Simulation summary

crystal, space group, case, measured, method, remark, result
NbInBa4O8, "C2/m, monoclinic", under biaxial strain of +1% in the (100) plane, -, DFT-PBE, doubtful, mh* (harmonic average over directions) 1.844 m_0
AgNaSe, "I4/mmm, tetragonal", -, -, LAK, doubtful: the cell isn't fully relaxed, mh* (harmonic average over directions) 1.049 m_0
NiPtCo2Si4, "Pm, monoclinic", -, -, WC, doubtful: it includes the strain energy of another functional's geometry, heat of formation -0.63 eV/atom
AlRuBi2O6, "P4/mmm, tetragonal", -, -, DFT-r2SCAN, -, length of lattice vector a 5.511 Å; c-axis lattice parameter 3.780 Å; density ρ 9.286 g/cm3; mean nearest-neighbour distance 2.051 Å
Hf2SrBaO6, "Amm2, orthorhombic", -, -, DFT (LDA), -, computed minimum direct energy gap 3.782 eV
NaH, "Fm-3m, cubic", under biaxial strain of +1% in the (001) plane, -, DFT-PBEsol, -, strain-induced change in total energy 0.396 meV per atom; average of the two in-plane principal stresses (tension taken as positive) 0.492 GPa
cubic ZrP, -, -, volume 18.30 Å³/atom (diffraction), PET-OMAD-S (machine-learned potential), -, V/N 17.9 Å³/atom
Fe3Ni2, P4/mmm, "+2% biaxial strain in the (001) plane, other dimensions held", -, PET-OMat-S (machine-learned potential), -, strain-induced change in total energy 9.646 meV per atom; average of the two in-plane principal stresses (tension taken as positive) 6.609 GPa
CuPt-ordered In2PAs, -, -, -, r2SCAN0, -, computed energy band gap 1.69 eV
AlGaLu2O6, "Cm, monoclinic", -, -, DFT-PBEsol, -, "density ρ 7.587 g/cm3; mean nearest-neighbour distance 1.954 Å; length of lattice vector a 12.23 Å; lattice parameter b 3.116 Å; c-axis lattice parameter 6.531 Å; ∠(a, c) of the conventional cell 107.4 degrees"
W3TiN2, "Imm2, orthorhombic", -, -, DFT-PBEsol, -, V/N 11.8 Å³/atom
VCa3LiO6, "R-3c, rhombohedral", -, -, DFT-r2SCAN, -, net spin moment 0.00 Bohr magnetons per atom